Computed values

Calculations on Se substituting for P in La8As3P3N (R-3m) (1 in 6) with r²SCAN yield a lattice constant a of 8.528 Å, a length of lattice vector c of 20.98 Å, a mean dopant–neighbour distance over the 6 closest atoms of 3.061 Å and an atomic volume change ΔΩ/Ω0 of 0.238 %.
With r²SCAN, we obtain for Fe substituting for Ni in PtNiCu3 (C2) (1 in 7) a lattice constant a of 4.430 Å, a b of 12.96 Å, a length of lattice vector c of 2.656 Å, a mean dopant–neighbour distance over the 12 closest atoms of 2.562 Å and an atomic volume change ΔΩ/Ω0 of 0.664 %.
Calculations on a P_{Sb} center in orthorhombic Cs2LiSb (cesium lithium antimonide) (Cmcm, No. 63) (1 in 8) with r²SCAN yield a lattice constant a of 11.67 Å, a b of 8.715 Å, a length of lattice vector c of 6.747 Å, a mean dopant–neighbour distance over the 2 closest atoms of 2.422 Å and an atomic volume change ΔΩ/Ω0 of -2.485 %.
With r²SCAN, we obtain for inverse perovskite PbBa3O (Pm-3m, No. 221) a lattice constant a of 5.486 Å, a ρ_calc of 6.388 g/cm³, a mean nearest-neighbour distance of 2.970 Å and an avg. distance from Pb to its 12 NNs of 3.879 Å. Experimentally, PbBa3O (Pm-3m) has a = 5.459 Å (diffraction).
With r²SCAN, we obtain for cubic SrCuGe (strontium copper germanide) (P213, No. 198) a lattice constant a of 6.524 Å.
With GGA-PBEsol, we obtain for tetragonal ScNbO4 (scandium niobium oxide) (I41/a, No. 88) a lattice constant a of 4.980 Å, a length of lattice vector c of 10.41 Å, a ρ_calc of 5.195 g/cm³, a mean nearest-neighbour distance of 1.930 Å and an avg. distance from Nb to its 4 NNs of 1.886 Å.
Calculations on a Ge_{C} center (site 1 of 3) in 6H-SiC (P63mc, No. 186) (4.17% Ge) with r²SCAN yield a lattice constant a of 3.114 Å, a length of lattice vector c of 15.29 Å, a mean dopant–neighbour distance over the 4 closest atoms of 2.146 Å and an atomic volume change ΔΩ/Ω0 of 3.553 %.
With r²SCAN, we obtain for orthorhombic intermetallic Pt4Zn3Al (Fmmm, No. 69) a lattice constant a of 5.691 Å, a b of 5.694 Å, a length of lattice vector c of 14.00 Å, a ρ_calc of 14.69 g/cm³, a mean nearest-neighbour distance of 2.650 Å and an avg. distance from Zn to its 12 NNs of 2.733 Å.
Calculations on S substituting for F (next to 1 Bi and 1 Zn) in ZnBi2F8 (C2/m) (1 in 32) with HSE yield a lattice constant a of 10.02 Å, a b of 7.291 Å, a length of lattice vector c of 4.898 Å, a mean dopant–neighbour distance over the 2 closest atoms of 2.477 Å and an atomic volume change ΔΩ/Ω0 of 2.067 %.
With r²SCAN, we obtain for a Pt_{Rh} center in Heusler SnCuRh2 (1 in 16) a lattice constant a of 6.162 Å, a mean dopant–neighbour distance over the 8 closest atoms of 2.691 Å and an atomic volume change ΔΩ/Ω0 of 0.393 %.
Calculations on Ge substituting for Ga in AgGaP2Se6 (P-31c) (1 in 4) with r2SCAN+D3(BJ) yield a lattice constant a of 6.379 Å, a length of lattice vector c of 13.32 Å, a mean dopant–neighbour distance over the 6 closest atoms of 2.706 Å and an atomic volume change ΔΩ/Ω0 of 0.125 %.
With r²SCAN, we obtain for monoclinic CuTi2O5 (copper titanium oxide) (C2/c, No. 15) a lattice constant a of 10.35 Å, a b of 4.995 Å and a length of lattice vector c of 6.899 Å.
Calculations on Ni2GaSi (P4/mmm) with r²SCAN yield a lattice constant a of 2.783 Å and a length of lattice vector c of 5.889 Å.
Calculations on Be2SnSiP4 (I-4) with r²SCAN yield a lattice constant a of 5.262 Å, a length of lattice vector c of 10.54 Å, a ρ_calc of 3.286 g/cm³, a mean nearest-neighbour distance of 2.230 Å and a shortest interatomic distance of 2.173 Å.
Calculations on orthorhombic intermetallic TiMo3 (Immm, No. 71) with r²SCAN yield a lattice constant a of 3.159 Å, a b of 4.414 Å, a length of lattice vector c of 8.957 Å, a ρ_calc of 8.927 g/cm³, a mean nearest-neighbour distance of 2.697 Å and a shortest interatomic distance of 2.691 Å.
With GGA-PBEsol, we obtain for a Mo_{Hf} center in hexagonal intermetallic Hf2MnCo3 (P63/mmc, No. 194) (1 in 12) (remark: not the ground state) a lattice constant a of 4.818 Å, a length of lattice vector c of 7.741 Å, a mean dopant–neighbour distance over the 16 closest atoms of 2.809 Å and an atomic volume change ΔΩ/Ω0 of -0.811 %.
With r²SCAN, we obtain for a La_{Ca} center in tetragonal intermetallic CaSc2In3 (P4/mmm, No. 123) (1 in 4) a lattice constant a of 3.645 Å, a length of lattice vector c of 11.03 Å, a mean dopant–neighbour distance over the 14 closest atoms of 3.512 Å and an atomic volume change ΔΩ/Ω0 of 1.042 %.
With r²SCAN, we obtain for a Na_{Hf} center in cubic intermetallic HfMoCr4 (F-43m, No. 216) (1 in 4) a lattice constant a of 6.890 Å, a mean dopant–neighbour distance over the 16 closest atoms of 2.864 Å and an atomic volume change ΔΩ/Ω0 of -0.780 %.
With r²SCAN, we obtain for an I_{Te} center in tetragonal BeZn3Te4 (beryllium zinc telluride) (I-42m, No. 121) (1 in 16) a lattice constant a of 6.048 Å, a length of lattice vector c of 11.97 Å, a mean dopant–neighbour distance over the 4 closest atoms of 2.808 Å and an atomic volume change ΔΩ/Ω0 of 1.471 %.
With GGA-PBEsol, we obtain for tetragonal intermetallic FeIr4Zn (P4/mmm, No. 123) (remark: not the ground state) a lattice constant a of 2.695 Å, a length of lattice vector c of 11.12 Å, a ρ_calc of 18.31 g/cm³, a mean nearest-neighbour distance of 2.641 Å and a shortest interatomic distance of 2.600 Å.
With r²SCAN, we obtain for an Al_{Ni} center in monoclinic PdNi2Se2 (palladium nickel selenide) (C2/m, No. 12) (1 in 16) a lattice constant a of 11.98 Å, a b of 10.52 Å, a length of lattice vector c of 5.690 Å, a mean dopant–neighbour distance over the 9 closest atoms of 2.645 Å and an atomic volume change ΔΩ/Ω0 of 0.992 %.
Calculations on orthorhombic GdCoPbSi2 (gadolinium cobalt lead silicide) (Fmm2, No. 42) with GGA-PBEsol yield a lattice constant a of 6.045 Å, a b of 6.046 Å, a length of lattice vector c of 10.07 Å, a ρ_calc of 8.657 g/cm³, a mean nearest-neighbour distance of 2.461 Å and an avg. NN distance (Si) of 2.239 Å.
With r2SCAN+D3(BJ), we obtain for 1T-SiTe2 a lattice constant a of 3.779 Å and a length of lattice vector c of 6.744 Å.
Calculations on Sn substituting for Si in stannite Cu2ZnSiTe4 (I-42m) (1 in 4) with r²SCAN yield a lattice constant a of 6.017 Å, a length of lattice vector c of 11.98 Å, a mean dopant–neighbour distance over the 4 closest atoms of 2.776 Å and an atomic volume change ΔΩ/Ω0 of 1.942 %.